Q: What does DFT (LDA) give for a 2D form of HfSnPtS6 (P312) (4-layer slab) (remark: doubtful: the cell may not be fully relaxed)?
A: The ionization potential (IP) is 6.58 eV.

Task: estimate the r2SCAN+rVV10 result for the (010) RbTlAu2I4 surface (I222) (d_slab = 12.8 Å).
Answer: ionization potential (IP) 6.04 eV

Task: estimate the DFT (LDA) result for a 2D form of Sn2WMo2S10 (Cm) (1 monolayer).
Answer: ionization potential (IP) 5.89 eV

Task: estimate the optB86b-vdW result for the (110) surface of Ba2SeTe (P4/mmm) (16.9 Å film).
Answer: ionization potential (IP) 4.50 eV

Task: estimate the mBEEF result for the (010) alumina surface (P2_1/c) (d_slab = 6.0 Å).
Answer: ionization potential (IP) 8.03 eV

Q: What does DFT-r2SCAN give for the (10-10) Fr3OI surface (P6_3/mmc) (d_slab = 14.1 Å)?
A: The ionization potential (IP) is 3.26 eV.

Q: What does DFT-PBEsol give for the (110) Sb6S2Te7 surface (C2/m) (d_slab = 8.2 Å)?
A: The ionization potential (IP) is 4.65 eV.

Q: What does HISS give for the (11-20) surface of CaAuAs (P63mc) (4.4 Å film)?
A: The ionization potential (IP) is 4.50 eV.

Task: estimate the SCAN result for the (100) Li2SrAsH surface (Cmcm) (d_slab = 6.3 Å).
Answer: ionization potential (IP) 4.02 eV

Task: estimate the r2SCAN+D3(BJ)-ATM result for the (11-20) surface of ZnO (R3m) (9.7 Å film).
Answer: ionization potential (IP) 6.16 eV
In experiments on ZnO (P63mc), the ionisation energy is 7.82 eV (photoemission threshold).

Q: What does PBEsol+D3 give for a 2D form of Bi2Sb4S4Te5 (Cm) (2-layer slab)?
A: The ionization potential (IP) is 4.93 eV.

Q: What does r2SCAN+D4 give for the (001) strontium nitride fluoride surface (Fd-3m) (d_slab = 13.2 Å)?
A: The ionization potential (IP) is 2.51 eV.

Task: estimate the DFT-HSE06 result for the (110) SrScCuSeTe2 surface (Cmcm) (d_slab = 4.0 Å).
Answer: ionization potential (IP) 5.27 eV

Q: What does DFT (LDA) give for a 2D form of alpha-tin selenide (2-layer slab)?
A: The ionization potential (IP) is 4.76 eV.
Measurements on SnSe (orthorhombic (GeS-type, Pnma)) find an ionisation energy of 4.92 eV ((100) face, XPS secondary cut-off).

Task: estimate the HSE12 result for a 2D form of CdI2-type cobalt(II) bromide (2-layer slab).
Answer: ionization potential (IP) 7.74 eV

Task: estimate the v2-sregTM result for the (101) palladium(II) selenide surface (P4_2/mmc) (d_slab = 6.3 Å).
Answer: ionization potential (IP) 5.23 eV

Task: estimate the BEEF-vdW result for the (100) Fr2RbNbTe4 surface (I-42m) (d_slab = 18.4 Å) (remark: doubtful: the cells may differ in a second way, such as a distortion that only some of them made, so their differences needn't come from the stated change).
Answer: ionization potential (IP) 4.94 eV

Q: What does DFT-HSE06 give for the (10-10) ScGaO3 surface (P6_3/mmc) (d_slab = 11.4 Å)?
A: The ionization potential (IP) is 5.83 eV.

Q: What does r2SCAN+rVV10 give for the (100) PbBiO2F surface (P2_1/m) (d_slab = 12.3 Å)?
A: The ionization potential (IP) is 5.55 eV.

Task: estimate the DFT-r2SCAN result for the (100) Cs2PbBr4 surface (C2/m) (d_slab = 18.7 Å).
Answer: ionization potential (IP) 5.55 eV

Q: What does DFT-r2SCAN give for the (010) PbSn2Te3 surface (Immm) (d_slab = 12.7 Å)?
A: The ionization potential (IP) is 4.29 eV.

Q: What does N12 give for the (10-11) surface of Lu2O3 (R-3c) (9.2 Å film)?
A: The ionization potential (IP) is 4.87 eV.

Task: estimate the TPSS result for the (11-20) α-Zr2N2S surface (d_slab = 7.2 Å).
Answer: ionization potential (IP) 4.20 eV

Task: estimate the DFT-HSE06 result for the (001) pyrite-type SiN2 surface (d_slab = 4.4 Å).
Answer: ionization potential (IP) 6.54 eV

Task: estimate the DFT-r2SCAN result for the (11-20) Pb3CdTe4 surface (R-3m) (d_slab = 9.0 Å).
Answer: ionization potential (IP) 4.99 eV

Q: What does r2SCAN+D3(BJ) give for the (001) LiTiSi2O6 clinopyroxene surface (C2/c) (d_slab = 5.0 Å)?
A: The ionization potential (IP) is 5.87 eV.

Task: estimate the DFT-r2SCAN result for the (100) Rb2SrSnTe4 surface (I-42m) (d_slab = 13.0 Å).
Answer: ionization potential (IP) 5.47 eV

Task: estimate the DFT-PBEsol result for the (11-20) ordered In0.25Al0.75P0.25As0.75 surface (R3m) (d_slab = 4.1 Å).
Answer: ionization potential (IP) 5.61 eV

Q: What does DFT-r2SCAN give for a sheet of ZrTeS4?
A: The ionization potential (IP) is 6.24 eV.

Q: What does sX-LDA give for a (100) film of BeCN2 (about 9 Å thick (on the ordered crystal's own axes), with Ge for the outermost C)?
A: The ionization potential (IP) is 5.25 eV.

Q: What does MGGAC give for the (010) surface of Ca4PBr5 (C2/m) (8.3 Å film)?
A: The ionization potential (IP) is 4.53 eV.

Task: estimate the DFT-PBEsol result for the (001) lead(II) oxide surface (P2_12_12_1) (d_slab = 13.0 Å).
Answer: ionization potential (IP) 4.64 eV